With TASK, we obtain for rhombohedral Hg7Se5Te2 (R-3m) a theoretical electronic band gap of 0.00 eV. Calculations on Hg3ZnS3Se (P3m1) (on the lattice of Cd3ZnS3Se) with r2SCAN yield a lowest zone-center optical phonon frequency (negative if imaginary) of 10.86 1/cm. With PBEsol, we obtain for HfZr2AlC4 (Pmmm) a density of states within about 0.2 eV of the Fermi energy of 0.388 states/eV per atom, a VRH shear modulus G of 126.6 GPa, a VRH-averaged elastic modulus E of 318.2 GPa, an isotropic Poisson ratio (VRH) of 0.257, a longitudinal sound velocity vl (polycrystalline) of 7.171 km s⁻¹ and a shear sound speed (polycrystalline) of 4.101 km s⁻¹. Calculations on monoclinic SrCuIn (C2/m) with SG4 (remark: doubtful: it includes the strain energy of another functional's geometry) yield a ΔHf of -0.22 eV atom⁻¹. Calculations on orthorhombic TaZr2TiN4 (Pmm2) with HSE06 (remark: doubtful: it includes the strain energy of another functional's geometry) yield a ΔHf of -1.59 eV atom⁻¹. With r2SCAN, we obtain for trigonal CsNaMoCl6 (P312) a total magnetic moment per atom of 0.22 μ_B/atom. Calculations on zinc-blende ZnSe ((110)-plane biaxial strain: +1%) with PBEsol (remark: without LO-TO splitting) yield a top zone-centre optical mode of 207 1/cm. In experiments on unstrained ZnSe (zincblende, F-43m), the highest zone-centre phonon is 207 cm⁻¹ (Raman scattering). With HSE06, we obtain for Mg3Pt2In (P4/mmm) a bulk modulus of 81 GPa. Calculations on tetragonal Mg2BeZnSe4 (I-42m) with r2SCAN yield a ΔHf of -1.14 eV atom⁻¹. Calculations on orthorhombic BAl3N3P (Amm2) with PBEsol yield a lowest zone-center optical phonon frequency (negative if imaginary) of 180.2 1/cm. With LDA, we obtain for tetragonal CaCdO2 (P4/mmm) a theoretical electronic band gap of 0.30 eV. Experiment gives Cd0.5Ca0.5O (alloy, Fm-3m) an optical gap of 2.83 eV. With SevenNet-l3i5 (machine-learned potential), we obtain for tetragonal Ba2Sc2P2C (I4/mmm) (remark: doubtful: it relaxed to a cell whose proportions differ from the given one's by over 8%) a VRH shear modulus G of 32.13 GPa, a VRH-averaged elastic modulus E of 77.87 GPa, a single-crystal elastic constant C11 of 145.7 GPa, a single-crystal elastic constant C12 of 47.48 GPa, a single-crystal elastic constant C13 of 33.21 GPa and a single-crystal elastic constant C33 of 29.36 GPa. With r2SCAN, we obtain for orthorhombic InGaSb2 (Pmc2_1) a calculated density of 5.570 g/cm3, a ⟨dNN⟩ of 2.701 Å, a length of lattice vector a of 4.465 Å, a cell length b of 7.754 Å, a unit cell dimension c of 7.371 Å and an average distance from the Sb site to its 4 nearest neighbors of 2.748 Å. With r2SCAN, we obtain for monoclinic Ba4PI4Br (C2/m) ((100)-plane biaxial strain: -0.8%) a length of lattice vector a of 21.48 Å, a cell length b of 4.805 Å, a unit cell dimension c of 9.200 Å, a calculated density of 4.224 g/cm3, a ⟨dNN⟩ of 3.340 Å and a d_min(I–first shell) of 3.399 Å. With SevenNet-0 (machine-learned potential), we obtain for monoclinic NbTi3Si2Ge2 (Pm) a ΔHf of -0.68 eV atom⁻¹. With WC, we obtain for monoclinic MoP4 (C2/c) (remark: doubtful: it includes the strain energy of another functional's geometry) a ΔHf of -0.42 eV atom⁻¹. Calculations on tetragonal Au2ZnGeS4 (I-42m) (lattice parameters set to Ag2ZnGeS4 values) with r2SCANh yield a theoretical electronic band gap of 0.66 eV. With HSE06+D3(BJ), we obtain for monoclinic CuC4N2H4Cl2 (C2/m) a V/N of 11.4 Å³ per atom. Experiment gives CuC4N2H4Cl2 (C2/m) a volume of 11.66 Å³/atom (293 K, diffraction). With r2SCAN, we obtain for monoclinic Na2CaSnSTe3 (Cm) ((100)-plane biaxial strain: +3%) a strain-induced change in total energy of 6.365 meV/atom and a half-trace of the in-plane stress tensor (compression negative) of 0.911 GPa. Calculations on monoclinic MgSbS2I (C2/m) with LDA (remark: doubtful) yield an effective mass of electrons of 0.33 m_e. Calculations on tetragonal AuSn2In (P4/mmm) with PET-MAD-S 1.6 (machine-learned potential) yield a V/N of 23.6 Å³ per atom. Calculations on tetragonal RhSn2 (I4/mcm) ((001)-plane biaxial strain: -1%) with HSE06 yield a V/N of 19.2 Å³ per atom. In experiments on unstrained RhSn2 (I4/mcm), the volume is 19.25 Å³/atom (diffraction). Calculations on monoclinic AlIn3NP3 (Cm) with r2SCAN (remark: without LO-TO splitting) yield a top zone-centre optical mode of 661 1/cm. With HSE06, we obtain for ZrWSn2Se6S2 (C2/m) a density of states within about 0.4 eV of the Fermi energy of 0.310 states/eV per atom.